Within rVV10, Br4GaHg [P-1] is found to have a calculated direct gap Eg,dir of 2.140 eV.

Measurements on BN (hexagonal (h-BN), P63/mmc) find a smallest direct gap of 6.45 eV (film, doped, 300 K, photocurrent excitation spectroscopy). h-boron nitride [P63/mmc] (shear strain of +4.5% between the [11-20] and [1-100] directions) was studied in MS-B86bl, where its calculated direct gap Eg,dir equals 4.978 eV.

Within r²SCAN, CSSc2 [R3m] (biaxially strained by +1% in the (0001) plane) is found to have a calculated direct gap Eg,dir of 0.930 eV.

In experiments on unstrained CdTe (F-43m), the band gap is 1.45 eV (bulk). Within r²SCAN, cinnabar-phase cadmium telluride (+1% uniaxial deformation along [1-100], cell otherwise fixed) is found to have a calculated direct gap Eg,dir of 0.652 eV.

Within LDA, GaInO6Sc2 [P-3m1] (at 3 GPa) is found to have a calculated direct gap Eg,dir of 2.214 eV.

Within LC-ωPBE, Ge3Si2Sn [I-4m2] (+2% uniaxial deformation along [001], cell otherwise fixed) is found to have a calculated direct gap Eg,dir of 5.320 eV.

Within HSE06, full-Heusler AlFe2Nb (biaxially strained by -1% in the (110) plane) is found to have a calculated direct gap Eg,dir of 1.052 eV, a strain energy per atom of 4.491 meV atom⁻¹ and an avg. in-plane stress (+ = tension) of -5.494 GPa.

Within GW (G0W0 from r2SCAN), montroydite (HgO) [Pnma] (+2% biaxial strain in the (001) plane, other dimensions held) is found to have a calculated direct gap Eg,dir of 3.068 eV.

Pb3Se2Sn2Te3 [Imm2] was studied in HSE06, where its calculated direct gap Eg,dir equals 0.441 eV.

InAlPAs [Pmm2] (+2% biaxial strain in the (001) plane) was studied in PBEsol, where its calculated direct gap Eg,dir equals 0.986 eV.

Within HSE06, LiPbRhTi [F-43m] (at 10 GPa) is found to have a calculated direct gap Eg,dir of 2.122 eV.

Cd2Cs2Po2S [C2/m] (+3% [001] uniaxial strain) was studied in B1WC, where its calculated direct gap Eg,dir equals 1.765 eV.

InN2Sc [R-3m] (biaxially strained by +0.8% in the (0001) plane) was studied in HSE06, where its calculated direct gap Eg,dir equals 3.492 eV.

KRbNaBiF6 [F-43m] was studied in r2SCAN+D3(BJ), where its calculated direct gap Eg,dir equals 5.438 eV.

AlGa2K3O6 [C2/m] was studied in PBEsol+D3(BJ), where its calculated direct gap Eg,dir equals 3.729 eV.

Within CAM-B3LYP, chalcopyrite-type CuN2P (biaxially strained by -0.8% in the (110) plane) is found to have a calculated direct gap Eg,dir of 6.950 eV.

Experimentally, ZnTe (F-43m) has a band gap of 2.25 eV (zinc blende). Within HSE06, ZnTe [F-43m] is found to have a calculated direct gap Eg,dir of 2.239 eV.

In the lab, unstrained LiO (P63/mmc) shows an optical gap of 3.0 eV (powder, 295 K, UV/Vis diffuse reflectance). hexagonal LiO [P63/mmc] (-0.8% biaxial strain in the (0001) plane) was studied in DD-RSH-CAM, where its calculated direct gap Eg,dir equals 6.970 eV.

Within HISS+SOC, GeBi2STe3 [R3m] (remark: doubtful: the gap is so narrow that the bands may be crossed or inverted) is found to have a calculated direct gap Eg,dir of 0.066 eV.

In the lab, unstrained ZnSnP2 (chalcopyrite, I-42d) shows a band gap of 1.66 eV (at Γ). chalcopyrite ZnSnP2 [I-42d] (-1.5% uniaxial strain along [110]) was studied in HSE06, where its calculated direct gap Eg,dir equals 1.640 eV.

AsB4N2P [R3m] (+0.8% [11-20] uniaxial strain) was studied in HSE06, where its calculated direct gap Eg,dir equals 1.518 eV, its strain energy per atom equals 0.596 meV atom⁻¹ and its axial stress under uniaxial loading (tensile positive) equals 2.648 GPa.

Within GW (G0W0 from PBEsol), Ba2ZrHfO6 [P4/mmm] is found to have a calculated direct gap Eg,dir of 5.118 eV.

Within evGW0@r2SCAN, AlNaS2 [P-3m1] is found to have a calculated direct gap Eg,dir of 5.137 eV.

Within DSH+SOC, K3Ta2SbO9 [P-3m1] is found to have a calculated direct gap Eg,dir of 5.928 eV.

Pb5S2Se3 [I4/mmm] (biaxially strained by -1.5% in the (001) plane) was studied in GW (G0W0 from HSE06), where its calculated direct gap Eg,dir equals 0.695 eV.

Within TASK, LuRhH6 [R-3m] is found to have a calculated direct gap Eg,dir of 2.824 eV.

Within r²SCAN, AsIn5PSb3 [Imm2] (remark: doubtful: the gap is so narrow that the bands may be crossed or inverted) is found to have a calculated direct gap Eg,dir of 0.021 eV.

Within HSE06, CaO3 [Aea2] (biaxially strained by +0.5% in the (001) plane) is found to have a calculated direct gap Eg,dir of 4.669 eV.

Cl3F [Cmc21] (at 4 GPa) was studied in r2SCAN+D3(BJ), where its calculated direct gap Eg,dir equals 2.571 eV.

orthorhombic silver aluminum oxide (biaxially strained by -1.2% in the (001) plane) was studied in HSE06, where its calculated direct gap Eg,dir equals 2.641 eV.

Measurements on CdGeAs2 (I-42d) find a band gap of 0.53 eV (chalcopyrite, 298 K). Within B1WC, chalcopyrite cadmium germanium arsenide (remark: doubtful: the run may have ended in a false, metastable or unconverged electronic or spin state) is found to have a calculated direct gap Eg,dir of 0.205 eV.

Al2B2GaP5 [Imm2] (same cell size and shape as GaAl2B2As5) was studied in HSE12, where its calculated direct gap Eg,dir equals 1.771 eV.